First-principles data

Crystal, Space group, Case, Functional, Remark, Result, lab value
LaNiZnAl, R3m, -, DFT-PBEsol, -, ρ(300 K) 61.2 μΩ-cm, -
RuPdGaAl, F-43m, -, DFT-PBEsol, -, "second-order elastic constant C44 102.8 GPa; isotropically averaged Drude plasma energy 4.938 eV; bulk resistivity × MFP, directional mean 13.78 10⁻¹⁶ Ω m²; Poisson's ratio from the Hill-averaged bulk and shear moduli 0.338; speed of sound (longitudinal, polycrystalline) 5.638 km/s; polycrystalline shear wave velocity 2.792 km/s", -
tetragonal Pt5Pd, P4/mmm, -, MS1, -, N(E) within ~0.2 eV of E_F 1.616 states/eV per atom, -
tetragonal Ga2AlNP2, I-4m2, uniaxial strain ∥ [001]: +1.5%, hybrid DFT (HSE06), -, calculated bandgap 1.40 eV, -
trigonal AlB2P3, P3m1, uniaxial strain ∥ [0001]: -0.75%, PET-OMat-S (machine-learned potential), -, volume per atom 14.4 Å³ per atom, -
WAg2Cu, Pmmm, -, hybrid DFT (HSE06), -, lowest zone-centre optic mode frequency (negative when imaginary) 55.60 cm^-1, -
tetragonal Rh2NiAl, P4/mmm, -, DFT-PBEsol, -, heat of formation -0.52 eV per atom, -
orthorhombic CdSnPAs, I212121, (100) in-plane biaxial strain of +1%, N12, -, elastic strain energy 1.136 meV atom⁻¹; ⟨σ_∥⟩ (tension positive) 0.771 GPa, -
tetragonal SrCuIn2Ge, I4mm, -, DFT-PBEsol, -, ρ(300 K) 13.2 μΩ-cm, -
cubic TiV2Ru, F-43m, under 6 GPa, DFT (r2SCAN), without LO-TO splitting, highest Γ-point phonon frequency 297 cm^-1, -
rhombohedral ZnAlAsTe, R3m, -, OFR2, -, heat of formation -0.48 eV per atom, -
orthorhombic In4GaAsSb4, Imm2, under 1.5 GPa, DFT-PBEsol, -, volume per atom 31.1 Å³ per atom, -
rhombohedral Hg5STe4, R3m, -, Stillinger-Weber (force field), -, "second-order elastic constant C44 13.97 GPa; Poisson's ratio from the Hill-averaged bulk and shear moduli 0.350; speed of sound (longitudinal, polycrystalline) 2.879 km/s; polycrystalline shear wave velocity 1.384 km/s; Debye temperature from elastic constants 146.3 K", -
CdHgO2, R-3m, -, hybrid DFT (HSE06), -, volume per atom 16.6 Å³ per atom, CdHgO2 (C2/m): volume 15.04 Å³/atom (diffraction)
triclinic RbK3I4Br2Cl2, P1, -, hybrid DFT (HSE06), -, electron effective mass 0.85 m₀, -
triclinic CsKSb2SSe3, P1, -, GAM, -, calculated bandgap 1.63 eV, -
tetragonal NbRuSi, P4/nmm, lattice parameters set to NbCoSi values, DFT-PBEsol, -, ρ(300 K) 23.4 μΩ-cm, -
Cs2MoOBr5, I4mm, +3% biaxial strain in the (001) plane, hybrid DFT (HSE06), -, lattice parameter a 7.969 Å; cell parameter along the c axis 10.60 Å; density 3.836 g/cm3; average nearest-neighbor distance 2.672 Å; minimum distance from Cs to its nearest neighbors 3.876 Å; d_max from Cs to its first coordination shell 4.064 Å, -
tetragonal NbFe4, I4/mmm, -, DFT (r2SCAN), without LO-TO splitting, highest Γ-point phonon frequency 279 cm^-1, -
hexagonal LuPt2Al3, P6/mmm, -, SOGGA, -, ρλ along the c-axis 13.70 10⁻¹⁶ Ω m², -
1T-HfS2, P-3m1, +1.5% biaxial strain in the (0001) plane, B3PW91, -, calculated minimum direct band gap 3.119 eV, -
rhombohedral SnGe3S2Se2, R3m, -, DFT (r2SCAN), doubtful: it relaxed to a cell whose proportions differ from the given one's by over 8%, electron effective mass 0.24 m₀, -
tetragonal Y2SiAlC, P4/mmm, -, hybrid DFT (HSE06), -, lowest zone-centre optic mode frequency (negative when imaginary) 93.62 cm^-1, -
InAlB2SbP3, Pmm2, -, DFT-PBEsol, -, "N(E) within ~0.4 eV of E_F 0.220 states/eV per atom; maximum zone-centre phonon frequency ω_max of the modelled cell 659.8 cm^-1; energy of mixing ΔE_mix (reference states: InAlB2P4 and InAlB2Sb4, both in space group Pmm2) 23.69 meV atom⁻¹", -